Computed values

WSTe, neutral sulfur-on-tellurium antisite defect in a sheet, 36-atom cell | PBE (remark: doubtful) | electron affinity 3.18 eV
ScInN2 (R-3m), (11-20) surface, 14.8 Å film | HSE06 | electron affinity 3.17 eV
ZnSiP2 (zinc silicon phosphide) (R3m), (11-20) face, 7.6 Å film | PBEsol | electron affinity 4.82 eV
AlGa2As3 (P3m1), (11-20) surface, 8.0 Å film | PBEsol | electron affinity 4.16 eV
MoWO6 (Pmc21), isolated sheet, 2 layers | LAK (remark: doubtful) | electron affinity 8.06 eV
BiSb7S6Se6, isolated sheet | LDA (remark: doubtful) | electron affinity 4.91 eV
CuPt-ordered GaInAs2, (11-20) face, 8.4 Å film | PBE | electron affinity 4.02 eV
GaP (gallium phosphide), (110) face, 15.6 Å film | PBE+D3(BJ) | electron affinity 4.16 eV [measured: electron affinity 3.74 eV ((110) face, photoemission ionisation energy less the band gap)]
Cr2AsPS8, isolated sheet | PBEsol | electron affinity 5.61 eV
NaSb (P21/c), (001) face, 16.4 Å film | r2SCAN | electron affinity 2.52 eV
CdMgSe2 (I-42d), (110) face, 17.0 Å film | PBEsol | electron affinity 4.26 eV
ZnHgCdS3 (P3m1), (11-20) face, 8.0 Å film | HSE06@PBE | electron affinity 4.15 eV